DFT results

Crystal & Space group & System & Theory & Remark & V/N [Å³ per atom] & lab value \\
\hline
Ga$_{3}$PAsSb & P3m1 & +1% [0001] uniaxial strain & PET-MAD-S 1.6 (machine-learned potential) & - & 24.0 & - \\
PbTe & P63/mmc & -1% uniaxial strain along [0001] & GFN1-xTB (tight binding) & - & 30.1 & unstrained PbTe (Fm-3m): volume 29.18 Å³/atom (diffraction) \\
Se2S & P21 & at 8 GPa & r2SCAN+D3(BJ) & - & 20.2 & - \\
Rh2AgCu3 & P4/mmm & - & r2SCAN meta-GGA & - & 13.3 & - \\
C$_{10}$H$_{4}$Cl$_{2}$N$_{2}$S & P$\bar{1}$ & external pressure of 6 GPa & rVV10 & - & 10.2 & C10H4Cl2N2S (P-1) at ambient pressure: volume 13.25 Å³/atom (299 K, diffraction) \\
ordered Ba$_{0.5}$Ca$_{0.5}$Cu$_{2}$O$_{3}$ & P2$_{1}$/m & - & BEEF-vdW & - & 15.1 & - \\
MgNb$_{2}$ & I4/mmm & - & r2SCAN meta-GGA & - & 19.1 & - \\
HoAs2O4I & P4/mmm & - & MACE-MPA-0 (machine-learned potential) & - & 15.1 & - \\
CoCdSe$_{2}$ & P$\bar{4}$m2 & - & r2SCAN+rVV10 & not the ground state & 23.5 & - \\
CdRh$_{3}$La$_{2}$ & R$\bar{3}$m & - & r2SCAN meta-GGA & - & 20.2 & - \\
tetragonal Co4EuP3 & #123 & - & HSE06 hybrid DFT & - & 13.6 & - \\
PbCsI$_{3}$ & Cmcm & - & PET-MAD-S 1.6 (machine-learned potential) & - & 46.6 & PbCsI3 (Pnma): volume 44.39 Å³/atom (293 K, diffraction) \\
In7GaSb8 & P-4m2 & -0.8% uniaxial strain along [110] & DFT-LDA & - & 32.9 & - \\
CoCu4 & P42/m & - & EAM (force field) & - & 11.7 & - \\
In3Al5As3Sb5 & R3m & - & vdW-DF2 & - & 32.2 & - \\
Co$_{9}$TiTa$_{2}$ & R3m & - & MACE-MPA-0 (machine-learned potential) & - & 12.1 & - \\